First-principles data

monoclinic cobalt indium antimonide Co₂InSb (C2/m)
functional: MACE-MPA-0 (machine-learned potential)
arithmetic mean of the Voigt and Reuss shear moduli: 52.65 GPa
Young's modulus (Voigt–Reuss–Hill average): 135.4 GPa

CsKH2F4 (I422)
functional: PBE+D3
formation energy per atom: -2.48 eV atom⁻¹

CaMgNi4O8 (I-4)
functional: DFT-r2SCAN
mass density: 4.779 g cm⁻³
average nearest-neighbor distance: 1.894 Å
unit-cell parameter a: 6.023 Å
unit cell dimension c: 8.183 Å
average bond length from Mg to its 4 closest atoms: 2.007 Å
average bond length from Ca to its 4 closest atoms: 2.135 Å

trigonal hafnium zirconium titanium nitride HfZrTiN₃ (P3m1), neutral titanium antisite on the hafnium site (Ti(Hf)), 24-atom supercell, referenced to the pure elements
functional: DFT-PBEsol
E_form: 0.10 eV

orthorhombic thallium iodide TlI (Cmcm)
functional: r2SCAN+rVV10
unit-cell parameter a: 4.595 Å
unit cell dimension b: 12.85 Å
unit cell dimension c: 5.174 Å
experiment: a = 4.582, b = 12.92, c = 5.251 Å (diffraction, on the paper's own axes)

WVSeS3, sheet
functional: DFT-PBEsol
remark: doubtful
E_vac − EF: 5.55 eV

orthorhombic indium scandium nitride InSc₂N₃ (Immm)
functional: WC
theoretical smallest valence-to-conduction band gap at the same k-point: 1.594 eV

Sn2Ge3Si7 (P3m1)
functional: DFT-PBEsol
unit-cell parameter a: 3.998 Å
unit cell dimension c: 19.75 Å

AgAl (P-6m2)
functional: DFT-PBEsol
unit-cell parameter a: 2.918 Å
unit cell dimension c: 4.388 Å
mass density: 6.921 g cm⁻³
average nearest-neighbor distance: 2.766 Å
shortest interatomic distance d_min: 2.766 Å

tetragonal Lu-Ni-Bi compound LuNiBi (I-4m2), tellurium-for-bismuth substitution (Te(Bi)), biaxial ε∥ = -1% on (001), doping level 1/8
functional: TPSS
theoretical energy gap between occupied and unoccupied states: 0.000 eV

ScGaAlN3 (Imm2)
functional: DFT-PBEsol
theoretical electronic band gap: 1.61 eV

orthorhombic titanium nitride TiN (Immm), +1% biaxial strain in the (110) plane
functional: DFT (LDA)
D(E) averaged from about 0.4 eV below to about 0.4 eV above EF: 0.415 states/eV per atom

Ge3Si3N8 (P-6), B substituting for Si, 1 in 6
functional: PET-OMat-S (machine-learned potential)
substitutional energy: 2.54 eV

triclinic manganese bismuth selenide MnBi₂Se₄ (P-1), neutral missing selenium atom (v(Se)) (site 3 of 4), 28 atoms/cell
functional: DFT-PBEsol
remark: not the ground state
total spin magnetic moment of the cell: 20 μB
largest on-site spin moment: 4.094 μB

Al2AsSb (C222), neutral Al vacancy (site 1 of 2), 24-atom cell
functional: DFT-r2SCAN
theoretical largest gap near EF: 1.013 eV
theoretical energy gap between occupied and unoccupied states: 0.000 eV

diamond-cubic Ge(111) slab (Fd-3m), 16.4 Å layer with hydrogen surface passivation
functional: PET-OMat-S (machine-learned potential)
surface energy referenced to the bulk and molecular H₂: 0.227 J/m²